Calculated properties

Q: What does DFT-LDA give for a sheet of CrBr3 (space group R-3) (1 layer)?
A: The largest spin moment on one atom is 2.747 μB.

Q: What does r2SCAN meta-GGA give for Ta substituting for Th in ThGeO4 (space group I41/amd) (1 in 6) (remark: doubtful: differences from other cells or methods may come from unequal k-meshes, smearings or other settings)?
A: The largest spin moment on one atom is 0.520 μB.

Task: estimate the DFT (PBEsol) result for InFeO3 (space group P63/mmc).
Answer: largest spin moment on one atom 2.448 μB

Task: estimate the DFT-LDA result for nickel (Ni) (space group Im-3m, #229).
Answer: largest spin moment on one atom 0.335 μB
Experiment gives Ni (Fm-3m) an ordered moment of 0.62 μB (for Ni, neutron scattering).